First-principles data

Within r²SCAN, ScCoH2 (Pmmm) is found to have a near-Fermi-level density of states (DOS, window half-width ≈ 0.2 eV) of 0.433 states/eV per atom, a ⟨vF⟩ of 3.766 10⁵ m/s, a spin polarization around the Fermi energy of 20.38 % and a largest on-site spin moment of 0.707 Bohr magnetons.
Ru2Cu3 (R-3m) (-1.5% biaxial strain in the (0001) plane) was studied in LAK, where its near-Fermi-level density of states (DOS, window half-width ≈ 0.2 eV) equals 0.732 states/eV per atom.
TiAgAl2 (P4/mmm) was studied in r²SCAN, where its near-Fermi-level density of states (DOS, window half-width ≈ 0.2 eV) equals 0.463 states/eV per atom and its ⟨vF⟩ equals 4.837 10⁵ m/s.
Within DFT-LDA, a sheet of CuGaAsCl is found to have a near-Fermi-level density of states (DOS, window half-width ≈ 0.2 eV) of 0.547 states/eV per atom.
Pd2GeSi (P4/mmm) was studied in GGA-PBEsol, where its near-Fermi-level density of states (DOS, window half-width ≈ 0.2 eV) equals 0.402 states/eV per atom and its ⟨vF⟩ equals 8.054 10⁵ m/s.
A sheet of Mo3SnSe8 was studied in DFT-LDA, where its near-Fermi-level density of states (DOS, window half-width ≈ 0.2 eV) equals 0.333 states/eV per atom.
AuSn8Sb (C222) was studied in GGA-PBE, where its near-Fermi-level density of states (DOS, window half-width ≈ 0.2 eV) equals 0.498 states/eV per atom.
Within WC, MnNiAl (P63/mmc) (+2% uniaxial strain along [1-100]) is found to have a near-Fermi-level density of states (DOS, window half-width ≈ 0.2 eV) of 0.660 states/eV per atom, a spin polarization around the Fermi energy of -38.56 % and a largest on-site spin moment of 2.857 Bohr magnetons.
In3O4Br (P4/mmm) (at 16 GPa) was studied in r²SCAN+rVV10 (remark: doubtful), where its near-Fermi-level density of states (DOS, window half-width ≈ 0.2 eV) equals 0.230 states/eV per atom.
Ti6BSi2 (P-62m) (-0.8% biaxial strain in the (0001) plane) was studied in WC, where its near-Fermi-level density of states (DOS, window half-width ≈ 0.2 eV) equals 0.672 states/eV per atom.
IrGe (Pnma) (+1% biaxial strain in the (001) plane) was studied in WC, where its near-Fermi-level density of states (DOS, window half-width ≈ 0.2 eV) equals 0.552 states/eV per atom.
Within PW91, A15 V3Si (Pm-3n) (-2% biaxial strain in the (001) plane) is found to have a near-Fermi-level density of states (DOS, window half-width ≈ 0.2 eV) of 1.312 states/eV per atom.
Within GGA-PBEsol, Pt4Ge3Si3 (P-6m2) (+3% uniaxial strain along [11-20]) is found to have a near-Fermi-level density of states (DOS, window half-width ≈ 0.2 eV) of 0.350 states/eV per atom.
rhombohedral Sb (R-3m) (at 2 GPa) was studied in GGA-PBEsol (remark: doubtful), where its near-Fermi-level density of states (DOS, window half-width ≈ 0.2 eV) equals 0.083 states/eV per atom.
Zr4C3N (Pm-3m) was studied in GGA-PBEsol, where its near-Fermi-level density of states (DOS, window half-width ≈ 0.2 eV) equals 0.198 states/eV per atom, its G_VRH equals 183.0 GPa, its E_Hill equals 439.8 GPa, its elastic modulus C11 equals 524.7 GPa, its elastic modulus C12 equals 105.8 GPa and its elastic modulus C44 equals 167.3 GPa.
Within LAK, rocksalt TiN (+1% biaxial strain in the (110) plane) is found to have a near-Fermi-level density of states (DOS, window half-width ≈ 0.2 eV) of 0.401 states/eV per atom and a ⟨vF⟩ of 7.415 10⁵ m/s.
CoNiGeSi (P21/m) (-3% biaxial strain in the (001) plane) was studied in GGA-PBEsol (remark: doubtful: the average over energy may be far from the value at the Fermi level itself, and can even change the other way), where its near-Fermi-level density of states (DOS, window half-width ≈ 0.2 eV) equals 0.369 states/eV per atom.
CsCl-type NbRu was studied in GGA-PBEsol, where its near-Fermi-level density of states (DOS, window half-width ≈ 0.2 eV) equals 1.532 states/eV per atom and its ⟨vF⟩ equals 3.450 10⁵ m/s.
MnAu (Pm-3m) (on the lattice of MnZn) was studied in GGA-PBEsol, where its near-Fermi-level density of states (DOS, window half-width ≈ 0.2 eV) equals 0.824 states/eV per atom, its ⟨vF⟩ equals 4.641 10⁵ m/s, its spin polarization around the Fermi energy equals -56.34 %, its elastic modulus C11 equals 359.0 GPa, its elastic modulus C12 equals 379.3 GPa and its elastic modulus C44 equals 186.0 GPa.
Within r²SCAN, CSi7 (Pm) (-4.5% uniaxial strain along [100], other dimensions held) is found to have a near-Fermi-level density of states (DOS, window half-width ≈ 0.2 eV) of 0.064 states/eV per atom, a strain energy of 32.35 meV per atom and a σ (uniaxial, tension positive) of -13.67 GPa.
NbC (P63/mmc) (on the lattice of NbN) was studied in TPSS, where its near-Fermi-level density of states (DOS, window half-width ≈ 0.2 eV) equals 0.707 states/eV per atom and its ⟨vF⟩ equals 4.099 10⁵ m/s.
Ru2Ni2GeSi3 (Pm) was studied in GGA-PBE, where its near-Fermi-level density of states (DOS, window half-width ≈ 0.2 eV) equals 0.348 states/eV per atom.
Within GGA-PBE, NbCd (Pmma) (+1% biaxial strain in the (001) plane) is found to have a near-Fermi-level density of states (DOS, window half-width ≈ 0.2 eV) of 0.813 states/eV per atom and a ⟨vF⟩ of 3.651 10⁵ m/s.
Within GGA-PBE, a sheet of SrZrTe6 (+3.6% biaxial strain in its plane) is found to have a near-Fermi-level density of states (DOS, window half-width ≈ 0.2 eV) of 0.485 states/eV per atom, a strain energy of 30.42 meV per atom and an average in-plane stress (tensile positive) of 4.867 N/m.
Within rVV10, Sr2HfNbO6 (P4/mmm) is found to have a near-Fermi-level density of states (DOS, window half-width ≈ 0.2 eV) of 0.253 states/eV per atom.
Within LDA (VWN), PtWS4 (P2/m) is found to have a near-Fermi-level density of states (DOS, window half-width ≈ 0.2 eV) of 0.476 states/eV per atom.
Cu2Sb2Se5 (P-3m1) was studied in r²SCAN+rVV10 (remark: doubtful), where its near-Fermi-level density of states (DOS, window half-width ≈ 0.2 eV) equals 0.574 states/eV per atom.
Within r²SCAN, W2Mo3N5 (P-6m2) (+1.6% biaxial strain in the (0001) plane) (remark: doubtful) is found to have a near-Fermi-level density of states (DOS, window half-width ≈ 0.2 eV) of 0.584 states/eV per atom.
AuBiTe2 (P3m1) was studied in DFT-LDA, where its near-Fermi-level density of states (DOS, window half-width ≈ 0.2 eV) equals 0.308 states/eV per atom.
Within GGA-PBEsol, delta-AuSn (P63/mmc) is found to have a near-Fermi-level density of states (DOS, window half-width ≈ 0.2 eV) of 0.318 states/eV per atom, a ⟨vF⟩ of 11.39 10⁵ m/s, a G_VRH of 23.41 GPa, an E_Hill of 64.65 GPa, an elastic modulus C11 of 111.0 GPa and an elastic modulus C12 of 82.98 GPa. In experiments on AuSn (P63/mmc), the Young's modulus is 71 GPa (δ, polycrystal, resonance).
hexagonal ReB2 (at 3 GPa) was studied in r²SCAN, where its near-Fermi-level density of states (DOS, window half-width ≈ 0.2 eV) equals 0.196 states/eV per atom and its melting temperature Tm equals 2640 K. In the lab, ReB2 (P63/mmc) at ambient pressure shows a melting point of 2670 K (roughly, by thermal analysis).
Within PBE+D4, Hg2BiCl (R3m) (at 1 GPa) is found to have a near-Fermi-level density of states (DOS, window half-width ≈ 0.2 eV) of 0.355 states/eV per atom.